Task: estimate the r2SCAN meta-GGA result for Cd substituting for Ga in CrPt6Ga (P4/mmm) (1 in 4).
Answer: unit-cell parameter a 3.916 Å, cell length c 7.831 Å, mean distance between the dopant and its 12 nearest neighbours 2.821 Å and relative change in volume per atom 0.871 %

Task: estimate the HISS result for the (100) facet of Mg4MnSTe4 (No. 82) (d_slab = 4.9 Å).
Answer: maximum local spin moment 4.629 μB

Q: What does TPSS give for RbAlS2 (No. 15)?
A: The average electron effective mass is 0.35 m₀.

In experiments on undoped CdGa2O4 (Fd-3m), the band gap is 3.5 eV (powder, diffuse reflectance).
Q: What does MS-B86bl give for a neutral H interstitial in CdGa2O4 (P-42m) (28-atom cell)?
A: The calculated largest energy gap near the Fermi level is 1.629 eV and the calculated E_gap (HOMO-LUMO) is 0.000 eV.

Q: What does GGA-PBEsol give for a tellurium-for-bromine substitution (Te_Br) (3-fold site) in KBr2Cl (No. 8) (1/16 substitution)?
A: The total spin magnetic moment of the cell is 1 μB and the maximum local spin moment is 0.327 μB.

Q: What does PET-MAD-S 1.6+D3(BJ) (machine-learned potential) give for Li4V4Os4Sn3Pb (No. 215)?
A: The formation energy is -0.07 eV atom⁻¹.

Task: estimate the PET-OMat-S (machine-learned potential) result for TaSi2C3 (No. 156).
Answer: formation energy 0.44 eV atom⁻¹

Q: What does r2SCAN meta-GGA give for the (101) facet of BaCaSb (No. 129) (d_slab = 12.9 Å)?
A: The electronic DOS in a window of about ±0.2 eV centered on the Fermi energy is 0.877 states/eV per atom.